Formula; Space group; Functional; Result; measured
Sr4GeTeI2; No. 10; r²SCAN+rVV10 shifted to the HSE06 gap; "refractive index at long wavelengths 2.69; electronic permittivity 7.23; refractive index at 589 nm 2.65; birefringence at long wavelengths 0.190; birefringence at 589 nm 0.287; onset of direct absorption at 1 per μm 0.61 eV"; -
C7H5CdN3S2; No. 14; r²SCAN+rVV10 shifted to the HSE06 gap; "refractive index at long wavelengths 1.86; electronic permittivity 3.45; refractive index at 589 nm 1.91; birefringence at long wavelengths 0.389; birefringence at 589 nm 0.428; Abbe number 25"; -
HfGe2O6; C2/c; r²SCAN shifted to the HSE06 gap; "refractive index at long wavelengths 1.75; electronic permittivity 3.05; refractive index at 589 nm 1.77; birefringence at long wavelengths 0.055; birefringence at 589 nm 0.059; Abbe number 52"; -
DyFeGe2O7; No. 12; r²SCAN+U shifted to the HSE06 gap; "refractive index at long wavelengths 1.88; electronic permittivity 3.55; refractive index at 589 nm 1.92; birefringence at long wavelengths 0.050; birefringence at 589 nm 0.056; Abbe number 31"; -
Na3Ba3Sb2As; No. 189; r²SCAN+rVV10 shifted to the HSE06 gap; "refractive index at long wavelengths 2.87; electronic permittivity 8.24; refractive index at 589 nm 3.60; birefringence at long wavelengths 0.025; birefringence at 589 nm 0.406; onset of direct absorption at 1 per μm 1.46 eV"; -
Tl2ReI4Cl2; No. 12; r²SCAN+rVV10 shifted to the HSE06 gap; "refractive index at long wavelengths 2.43; electronic permittivity 5.90; refractive index at 589 nm 2.75; birefringence at long wavelengths 0.143; birefringence at 589 nm 0.317; onset of direct absorption at 1 per μm 2.21 eV"; -
C6H4KN3O3S; No. 19; r²SCAN+rVV10 shifted to the HSE06 gap; "refractive index at long wavelengths 1.81; electronic permittivity 3.26; refractive index at 589 nm 1.86; birefringence at long wavelengths 0.268; birefringence at 589 nm 0.295; Abbe number 22"; -
MoO2F2; No. 63; r²SCAN+rVV10 shifted to the HSE06 gap; "refractive index at long wavelengths 2.01; electronic permittivity 4.05; refractive index at 589 nm 2.06; birefringence at long wavelengths 0.353; birefringence at 589 nm 0.395; Abbe number 27"; -
BaGe4O9; P321; r²SCAN shifted to the HSE06 gap; "refractive index at long wavelengths 1.76; electronic permittivity 3.10; refractive index at 589 nm 1.78; birefringence at long wavelengths 0.009; birefringence at 589 nm 0.008; Abbe number 52"; refractive index 1.783 (at 589 nm, along c, polarizing microscope)
Cs4Cd2PbSn; No. 38; r²SCAN shifted to the HSE06 gap; "refractive index at long wavelengths 3.23; electronic permittivity 10.4; refractive index at 589 nm 3.88; birefringence at long wavelengths 0.664; birefringence at 589 nm 2.041; onset of direct absorption at 1 per μm 0.99 eV"; -
Cu3Zn3(AsO4)4; No. 14; r²SCAN shifted to the HSE06 gap; "refractive index at long wavelengths 1.83; electronic permittivity 3.35; refractive index at 589 nm 1.87; birefringence at long wavelengths 0.099; birefringence at 589 nm 0.113; Abbe number 31"; -
NaIn3F6; Fm-3m; r²SCAN shifted to the HSE06 gap; "refractive index at long wavelengths 1.80; electronic permittivity 3.26; refractive index at 589 nm 1.87; Abbe number 18; onset of direct absorption at 1 per μm 4.24 eV; theoretical onset above band gap 0.18 eV"; -
KYZnCl6; No. 163; r²SCAN+rVV10 shifted to the HSE06 gap; "refractive index at long wavelengths 1.70; electronic permittivity 2.87; refractive index at 589 nm 1.72; birefringence at long wavelengths 0.025; birefringence at 589 nm 0.028; Abbe number 42"; -
Cs2NaAg3F12; No. 148; r²SCAN shifted to the HSE06 gap; "refractive index at long wavelengths 1.64; electronic permittivity 2.70; refractive index at 589 nm 1.68; birefringence at long wavelengths 0.118; birefringence at 589 nm 0.131; Abbe number 23"; -
C12H8CuIN2; P-1; r²SCAN+rVV10 shifted to the HSE06 gap; "refractive index at long wavelengths 2.00; electronic permittivity 4.01; refractive index at 589 nm 2.18; birefringence at long wavelengths 0.458; birefringence at 589 nm 0.513; onset of direct absorption at 1 per μm 2.31 eV"; -
Cs3BaPb2Cl9; No. 164; r²SCAN shifted to the HSE06 gap+SOC; "refractive index at long wavelengths 1.78; electronic permittivity 3.16; refractive index at 589 nm 1.84; birefringence at long wavelengths 0.007; birefringence at 589 nm 0.008; Abbe number 16"; -